Simulation summary

1. MnCuCoAl (F-43m): OFR2 net magnetization 1.11 μB/atom
2. C₁₈H₁₆N₂O₄ (P1̄, triclinic), at 4.5 gigapascals: PBEsol+D3(BJ) (remark: doubtful) directionally averaged hole effective mass (harmonic mean) 3.876 m_e
3. TiPtS₃Se (Pm, monoclinic): PBEsol (remark: doubtful) conduction-band effective mass 0.61 m_e
4. ZrMoN₂ (P3m1, trigonal): r2SCAN ρ_calc 8.058 g/cm3, average nearest-neighbor distance 2.203 angstrom, unit-cell edge length a 3.192 angstrom, lattice parameter c 15.08 angstrom, mean Mo-site bond distance (CN = 6) 2.209 angstrom
5. LaTaN₂O (Fmmm, orthorhombic), (001) in-plane biaxial strain of -0.75%: PBEsol directionally averaged hole effective mass (harmonic mean) 0.295 m_e, ΔE vs. the undeformed cell 2.106 meV atom⁻¹, half-trace of the in-plane stress tensor (compression negative) -3.316 GPa
6. Sn₄Zn₂S₃Se₃ (C2/m, monoclinic), at 1.5 gigapascals: PBEsol average volume per atom 21.8 Å3/atom
7. Cu₃AuAg₂Zn₈ (Pm, monoclinic), at 10 gigapascals: r²SCAN+rVV10 (remark: doubtful: the cell's symmetry or starting geometry may have kept it from a lower structure) density of states N(E) averaged over approximately EF ± 0.4 eV 0.208 states/eV per atom
8. FeCo2Pd5 (Cmmm): PBEsol density of states N(E) averaged over approximately EF ± 0.2 eV 1.215 states/eV per atom, spin polarization near the Fermi level -72.57 %, maximum local spin moment 3.068 μB
9. cubic silver tantalate: r2SCAN average volume per atom 12.5 Å3/atom [measured: AgTaO3 (R3c): volume 12.10 Å³/atom (diffraction)]
10. Hf₄BP₃ (Pm3̄m, cubic), at 1.5 gigapascals: HSE12s computed electronic band gap 0.00 eV
11. InAlPSb (P3m1, trigonal): AM05 bulk modulus B0 55 GPa
12. AlB2-type plutonium diboride, +2% [0001] uniaxial strain: v2-sregTM (remark: not the ground state) net magnetization 1.26 μB/atom